triclinic ordered In0.625Ga0.375P0.625Sb0.375 [P1] was studied in HSE06, where its calculated widest gap in the density of states around EF equals 0.585 eV and its calculated HOMO-LUMO gap equals 0.585 eV.
Within DSH, trigonal ordered Ga0.25Al0.75P0.5As0.5 [P3m1] is found to have a calculated widest gap in the density of states around EF of 2.305 eV and a calculated HOMO-LUMO gap of 2.305 eV.
Measurements on undoped AgSbS2 (phase not stated) find a band gap of 1.72 eV. Within HSE06, substitutional P on the Sb site in orthorhombic AgSbS2 (silver antimony sulfide) [Pnma] (sublattice concentration 1/8) is found to have a calculated widest gap in the density of states around EF of 1.929 eV and a calculated HOMO-LUMO gap of 1.929 eV.
In the lab, undoped ZnTa2O6 (Pbcn) shows a band gap of 4.36 eV. Within HISS, substitutional Cd on the Ta site in tetragonal ZnTa2O6 (zinc tantalate) [P4_2/mnm] (sublattice concentration 1/8) (remark: doubtful: the cell isn't fully relaxed) is found to have a calculated widest gap in the density of states around EF of 3.178 eV, a calculated HOMO-LUMO gap of 0.000 eV, a net spin magnetic moment per cell of 3 μB and a maximum site-projected spin moment of 0.750 μB.
In experiments on Cu2SiS3 (Cc), the band gap is 2.56 eV (powder). monoclinic Cu2SiS3 [Cc] was studied in DSH, where its calculated widest gap in the density of states around EF equals 2.913 eV and its calculated HOMO-LUMO gap equals 2.913 eV.
Substitutional S on the P site (site 5 of 5) in monoclinic AlGa2B2P5 [Cm] (20% S substitution) was studied in HSE06, where its calculated widest gap in the density of states around EF equals 0.795 eV and its calculated HOMO-LUMO gap equals 0.000 eV.
Within HSE06, a neutral Mn interstitial in Rb2Mn3S4 [C2/m] (36-atom cell) (remark: not the ground state) is found to have a calculated widest gap in the density of states around EF of 1.141 eV, a calculated HOMO-LUMO gap of 0.452 eV, a net spin magnetic moment per cell of 63 μB and a maximum site-projected spin moment of 4.441 μB.
Measurements on undoped CuGeO3 (orthorhombic chain germanate, Pmma) find a band gap of 3.5 eV (optical absorption). Nb substituting for Ge in orthorhombic CuGeO3 [Pmma] (1 in 6) was studied in HSE12s (remark: not the ground state; doubtful: the moment doesn't fit the electron count, so bands are partly filled on this k-mesh), where its calculated widest gap in the density of states around EF equals 4.107 eV, its calculated HOMO-LUMO gap equals 0.000 eV, its net spin magnetic moment per cell equals 5.5 μB and its maximum site-projected spin moment equals 0.833 μB.
Within LDA, a neutral missing Ag atom in monoclinic Au2AgCsSe2 [C2/m] (36-atom host supercell) (remark: doubtful: the moment doesn't fit the electron count, so bands are partly filled on this k-mesh) is found to have a calculated widest gap in the density of states around EF of 1.688 eV and a calculated HOMO-LUMO gap of 0.000 eV.
In experiments on undoped BaTiO3 (P4mm), the band gap is 3.3 eV. Within HSE06, a neutral Ti-on-Ba antisite defect in orthorhombic BTO (30-atom host supercell) is found to have a calculated widest gap in the density of states around EF of 2.632 eV, a calculated HOMO-LUMO gap of 0.434 eV, a net spin magnetic moment per cell of 2 μB and a maximum site-projected spin moment of 1.432 μB.
rhombohedral PrBa2SbO6 [R-3] was studied in HSE06 (remark: doubtful), where its calculated widest gap in the density of states around EF equals 3.636 eV and its calculated HOMO-LUMO gap equals 3.636 eV.
Substitutional Cl on the F site (site 3 of 3) in triclinic In2F3 [P-1] (sublattice concentration 1/18) was studied in HSE06 (remark: doubtful: it relaxed to a cell whose proportions differ from the given one's by over 8%), where its calculated widest gap in the density of states around EF equals 1.761 eV and its calculated HOMO-LUMO gap equals 1.761 eV.
A neutral missing Cd atom (next to 1 Se and 3 Te) in monoclinic ordered Cd0.8Hg0.2Se0.2Te0.8 [Cm] (30-atom host supercell) was studied in PBEsol, where its calculated widest gap in the density of states around EF equals 0.349 eV and its calculated HOMO-LUMO gap equals 0.000 eV.
Ga2Al5N7 [C2/m] was studied in DD-r2SCANH, where its calculated widest gap in the density of states around EF equals 5.129 eV and its calculated HOMO-LUMO gap equals 5.129 eV.
Substitutional P on the N site (next to 2 Ge and 2 Si) in orthorhombic ordered Sn0.5GeSi1.5N4 [Imm2] (sublattice concentration 1/16) was studied in vdW-DF3-opt2, where its calculated widest gap in the density of states around EF equals 0.638 eV and its calculated HOMO-LUMO gap equals 0.638 eV.
Substitutional P on the Bi site in tetragonal Sr2Ca2SbBiO [I4mm] (sublattice concentration 1/5) was studied in r2SCAN, where its calculated widest gap in the density of states around EF equals 1.189 eV and its calculated HOMO-LUMO gap equals 1.189 eV.
triclinic Cu2MgP2O8 [P1] was studied in r2SCAN+D4, where its calculated widest gap in the density of states around EF equals 2.883 eV and its calculated HOMO-LUMO gap equals 1.144 eV.
Within r2SCAN, substitutional Se on the P site (site 2 of 2) in monoclinic In5P3S3 [Pm] (sublattice concentration 1/9) is found to have a calculated widest gap in the density of states around EF of 0.923 eV and a calculated HOMO-LUMO gap of 0.000 eV.
A neutral S vacancy (site 4 of 4) in a sheet of ScPS4 (36-atom cell) was studied in N12-SX, where its calculated widest gap in the density of states around EF equals 2.622 eV and its calculated HOMO-LUMO gap equals 2.622 eV.
Within DD-RSH-CAM, Te substituting for S (next to 1 In, 1 Mg and 2 Sc) in MgScInS4 [Imma] (1 in 16) is found to have a calculated widest gap in the density of states around EF of 1.640 eV and a calculated HOMO-LUMO gap of 1.640 eV.
triclinic Ag3SbF12 [P-1] was studied in r2SCANh, where its calculated widest gap in the density of states around EF equals 1.975 eV and its calculated HOMO-LUMO gap equals 0.132 eV.
Within HSE06, a neutral missing Zn atom (site 3 of 7) in triclinic ordered Mg0.125Zn0.875S0.875Te0.125 [P1] (32-atom host supercell) is found to have a calculated widest gap in the density of states around EF of 1.542 eV and a calculated HOMO-LUMO gap of 1.542 eV.
Within GW (G0W0 from r2SCAN), substitutional Cl on the Br site in tetragonal Tl5Te2Br [I4/mcm] (sublattice concentration 1/4) is found to have a calculated widest gap in the density of states around EF of 0.479 eV and a calculated HOMO-LUMO gap of 0.479 eV.
Substitutional Hf on the Mo site in hexagonal MoMgN2 [P6_3/mmc] (5.56% Hf substitution) was studied in LDA, where its calculated widest gap in the density of states around EF equals 0.447 eV and its calculated HOMO-LUMO gap equals 0.000 eV.
Experimentally, undoped CrI3 (phase not stated) has an optical gap of 1.3 eV (single crystal, 1.5 K, absorption edge, in saturating magnetic field, optical absorption). A neutral missing I atom in trigonal CrI3 (chromium triiodide) [P-31m] (24-atom host supercell) was studied in MS1, where its calculated widest gap in the density of states around EF equals 0.576 eV and its calculated HOMO-LUMO gap equals 0.264 eV.
A neutral S-on-Te antisite defect (site 2 of 3) in orthorhombic ordered W0.25Mo0.75S0.5Te1.5 [Pmm2] (24-atom host supercell) was studied in HSE06, where its calculated widest gap in the density of states around EF equals 0.758 eV and its calculated HOMO-LUMO gap equals 0.758 eV.
tetragonal V3TaO10 [P-4m2] was studied in CAM-B3LYP, where its calculated widest gap in the density of states around EF equals 5.776 eV and its calculated HOMO-LUMO gap equals 5.776 eV.
rhombohedral Ta2BaAs2O11 [R-3m] was studied in r2SCAN, where its calculated widest gap in the density of states around EF equals 3.320 eV and its calculated HOMO-LUMO gap equals 3.320 eV.
A neutral missing Sn atom (site 3 of 3) in monoclinic ordered Sn0.5Ge0.5Te [C2] (36-atom host supercell) was studied in HSE06, where its calculated widest gap in the density of states around EF equals 0.576 eV and its calculated HOMO-LUMO gap equals 0.000 eV.
As measured, Cu3N (Pm-3m) has a band gap of 1.75 eV. anti-ReO3 copper(I) nitride was studied in r2SCAN50, where its calculated widest gap in the density of states around EF equals 3.405 eV and its calculated HOMO-LUMO gap equals 3.405 eV.
Within HSE06, C substituting for O (next to 1 Sn) in Ruddlesden-Popper Ba2SnO4 [I4/mmm] (1 in 20) is found to have a calculated widest gap in the density of states around EF of 2.540 eV, a calculated HOMO-LUMO gap of 2.540 eV, a net spin magnetic moment per cell of 2 μB and a maximum site-projected spin moment of 1.194 μB.
tetragonal TiTl2FCl4 [P4/mmm] was studied in HSE06 (remark: doubtful), where its calculated widest gap in the density of states around EF equals 2.239 eV.